Within DFT-r2SCAN, Mn$_3$Si (trimanganese silicide) (No. 194) (remark: not the ground state; doubtful) is found to have a Hill shear modulus of 77.73 GPa, a Young's modulus (Voigt–Reuss–Hill average) of 195.0 GPa, an elastic modulus C$_{11}$ of 227.1 GPa, an elastic modulus C$_{12}$ of 101.6 GPa, an elastic modulus C$_{13}$ of 63.95 GPa and an elastic modulus C$_{33}$ of 277.4 GPa.
Sn3Te4 (R-3m) was studied in DFT (LDA), where its volume per atom equals 30.6 Å³ per atom.
FeLa$_2$MgS$_6$ (No. 148) was studied in DFT-PBEsol, where its aggregate shear-wave velocity V$_S$ equals 2.162 km/s and its θ$_D$ from elastic constants equals 269.1 K.
Within BEEF-vdW, Nb$_2$SrBa$_3$O$_9$ (No. 164) is found to have a formation energy from the elements of -3.02 eV atom⁻¹.
Within r2SCAN+D3(BJ), AgNaO$_2$ (No. 15) is found to have a lowest Γ-point phonon frequency excluding acoustic modes (imaginary reported as negative) of 112.5 cm^-1, an average ε$_∞$ of 4.800 and a n$_∞$ (orientational average) of 2.191.
Within TASK, SbScSe$_2$Te (No. 8) is found to have a computed minimum vertical band gap of 1.423 eV.
Within DFT-r2SCAN, Ag$_4$SiGeSe$_5$S (No. 8) is found to have a mean Se NN distance of 2.303 Å and a mean S NN distance of 2.261 Å.
CoTa$_2$ (No. 140) was studied in r2SCAN-L, where its volume per atom equals 15.4 Å³ per atom. Experimentally, it has a volume of 15.49 Å³/atom (diffraction).
CoN (cobalt mononitride) (No. 216) (uniaxial strain ∥ [110]: -3%) was studied in DFT-r2SCAN, where its density of states within about 0.2 eV of the Fermi energy equals 0.708 states/eV per atom, its average Fermi velocity equals 4.953 10⁵ m/s, its strain energy equals 4.443 meV per atom and its σ$_{uniaxial}$ (tensile > 0) equals -5.195 GPa.
Within GW (G₀W₀@r2SCAN), WS$_2$ (tungsten disulfide) (No. 194) (with the lattice vectors of WSe$_2$) is found to have a computed minimum vertical band gap of 1.901 eV. In experiments on unstrained WS2 (P63/mmc), the smallest direct gap is 2.0 eV (300 K, A exciton transition energy, exciton binding not added).
Within PET-MAD-S 1.6 (machine-learned potential), Ti3GaB (Pm-3m) is found to have a volume per atom of 15.2 Å³ per atom.
Within MACE-MPA-0+D3(BJ) (machine-learned potential), Cs2TiSe3 (Cmcm) is found to have an incompressibility of 23 GPa.